First-principles data

Calculations on CsRbMg2Cl6 [P-6m2] (-2% biaxial strain in the (0001) plane) with DFT (PBEsol) yield a calculated E_g (direct) of 4.845 eV.
With GW (G0W0@PBE), we obtain for tetragonal silicon disulfide [No. 122] (+1.6% biaxial strain in the (001) plane, other dimensions held) a calculated band-gap energy of 4.77 eV.
With PBE0@PBE, we obtain for a two-dimensional structure of Bi3SbSe6 (+2% uniaxial strain in its plane, at right angles to a shortest lattice vector, other dimensions held) (remark: doubtful) an E_vac − E_CBM of 4.71 eV.
Calculations on hexagonal cadmium telluride with HSE03 yield a calculated E_g (direct) of 1.412 eV. As measured, CdTe (P63mc) has a band gap of 1.47 eV (film, UV-Vis absorption).
With PET-OMat-S (machine-learned potential), we obtain for NbTaCN [No. 156] (+2.4% uniaxial strain along [0001]) a strain-induced change in total energy of 12.18 meV/atom and a uniaxial stress σ (positive in tension) of 13.97 GPa.
With DFT (PBEsol), we obtain for PbGeSi14 [P-42m] a cell volume per atom of 21.2 A^3/atom.
Calculations on Sn2CuAgNi4 [No. 166] with DFT (PBEsol) yield a lattice parameter a of 4.233 Å, a c-axis lattice parameter of 20.85 Å, a volumetric mass density of 9.910 g/cm^3 and a mean distance to the closest neighbouring atom of 2.533 Å.
Calculations on AlBNP [No. 187] with DFT (LDA) yield a harmonic mean of the directional hole effective masses of 0.194 m_e.
Calculations on ZrHfN2 [No. 12] with DFT (PBE) yield a formation energy of -1.76 eV atom⁻¹.
Calculations on SnSi3O8 [No. 65] (-2.4% uniaxial strain along [001], other dimensions held) with DFT (LDA) yield a strain-induced change in total energy of 10.85 meV/atom and a uniaxial stress σ (positive in tension) of -16.68 GPa.
Calculations on ReTiS2Te2 [No. 187] with PBE+D3(BJ) yield a cell volume per atom of 21.1 A^3/atom.
Calculations on rutile tin dioxide [No. 136] (+1.5% uniaxial strain along [001]) with GW (G0W0@PBE) yield a calculated band-gap energy of 1.85 eV. When unstrained SnO2 (P42/mnm) is measured, the band gap is 3.5 eV (approximate).
Calculations on WSSe [No. 164] (+2.4% uniaxial strain along [1-100], other dimensions held) with GFN1-xTB (tight binding) yield a strain-induced change in total energy of 5.852 meV/atom and a uniaxial stress σ (positive in tension) of 4.223 GPa.
With PET-OMAD-S (machine-learned potential), we obtain for Ge4S3Te [No. 166] (remark: without LO-TO splitting) a highest Γ-point phonon frequency of 243 cm^-1.
Calculations on SnCdCa [No. 189] (+2.25% shear strain between [11-20] and [1-100]) with PET-MAD-S 1.6 (machine-learned potential) yield a strain-induced change in total energy of 1.110 meV/atom and a shearing stress (τ) of 0.629 GPa.
With DFT (PBE), we obtain for LaLuO3 (lanthanum lutetium oxide) [No. 156] (+1% biaxial strain in the (0001) plane) a cell volume per atom of 15.0 A^3/atom.